DFT results

At the RPA@r²SCAN level, CoSi2 in C2/m, monoclinic shows a relative energy vs. the I4/mcm polymorph of -2.75 meV per atom. According to GGA-PBEsol, Co4AgAl5 in P4/mmm, tetragonal (remark: doubtful) has an electronic density of states near the Fermi level (within about 0.2 eV) of 0.508 states/eV per atom. According to GGA-PBEsol, Mn3CuAl4 in Pmmm (-2.4% biaxial strain in the (001) plane) has a magnetic moment per atom of 0.61 μB/atom. At the optB88-vdW level, Ti4FeCu3 in P4/mmm, tetragonal (remark: doubtful: it includes the strain energy of another functional's geometry) shows a ΔHf of -0.14 eV atom⁻¹. At the GGA-PBEsol level, Sc2MnRuCo4C2 in I4/mmm, tetragonal shows an electronic density of states near the Fermi level (within about 0.2 eV) of 0.558 states/eV per atom, a spin polarisation of the electronic states near the Fermi level of -53.16 % and a max. atomic spin moment ms of 1.176 μB. At the TASK level, Hf2NbSe2Te4 in P3m1, trigonal (under biaxial strain of +3% in the (0001) plane) shows an electronic density of states near the Fermi level (within about 0.2 eV) of 0.314 states/eV per atom. According to mTASK, Ge5S2SeTe2 in I4mm, tetragonal has a reflectance R at λ = 589 nm of 57.73 %, an index of refraction n for 589 nm light of 4.626, a k (589 nm) of 3.482, an index of refraction n for 193 nm light of 1.131 and a k (193 nm) of 1.942. At the MACE-MPA-0 (machine-learned potential) level, Mg7CdO8 in R-3m, rhombohedral shows a ΔHf of -2.60 eV atom⁻¹. At the rVV10 level, chrysene (C18H12) shows a cell volume per atom of 9.2 Å3/atom. Measurements on it find a volume of 9.49 Å³/atom (125 K, diffraction). According to GGA-PBEsol, Sc6Zn6SnPb2 in C2/m, monoclinic has an electronic density of states near the Fermi level (within about 0.4 eV) of 0.736 states/eV per atom. According to r²SCAN, HfPd2Cu in P4/mmm, tetragonal has a ΔHf of -0.59 eV atom⁻¹. At the HSE level, Hf5PbSe8 in C2/m, monoclinic shows a computed E_gap of 0.00 eV. According to GGA-PBEsol, MnFe4Co4Ni in P4mm, tetragonal has a ΔHf of 0.04 eV atom⁻¹. According to r²SCAN, Ba2Cu4Sn3Bi in P-4m2 (-2% biaxial strain in the (100) plane) has a cell volume per atom of 23.6 Å3/atom. At the rev-vdW-DF2 level, Sn4Se3SC4N4F4 in Pm, monoclinic (under biaxial strain of -1.5% in the (001) plane) shows a computed E_gap of 2.58 eV. At the HISS level, VPd2Au in P4/mmm, tetragonal shows an electronic density of states near the Fermi level (within about 0.2 eV) of 0.583 states/eV per atom and an average electron speed at the Fermi level of 5.518 10⁵ m/s. According to RPA@r²SCAN, Sr2CrNbO6 in Fm-3m, cubic (FM spin arrangement) has a ΔHf of -3.02 eV atom⁻¹. According to rev-vdW-DF2, Pt5SSe8Te in P3m1 (+1% biaxial strain in the (0001) plane) has a cell volume per atom of 20.7 Å3/atom. According to GGA-PBEsol, Nb10Pb7 in P-31m, trigonal has a bulk modulus B of 116 GPa. At the HSE level, Li3SbS4 in I4/mmm (at 6 GPa) (remark: doubtful: the average over energy may be far from the value at the Fermi level itself, and can even change the other way) shows an electronic density of states near the Fermi level (within about 0.2 eV) of 0.227 states/eV per atom. According to PET-MAD-S 1.6 (machine-learned potential), rock-salt CdTe in Fm-3m (+1.5% biaxial strain in the (111) plane, other dimensions held) has an E_strained − E_unstrained of 4.414 meV per atom and a mean in-plane stress (negative in compression) of 1.626 GPa. According to HSE, Na2YLaTe4 in P2/m, monoclinic has a computed E_gap of 1.96 eV. At the rev-vdW-DF2 level, a nanosheet of H2CoO2 (120° spin configuration) shows a magnetic moment per atom of 0.00 μB/atom. According to TM, BSiSbN4 in R3 has an orientationally averaged effective hole mass (harmonic average) of 1.536 m_e.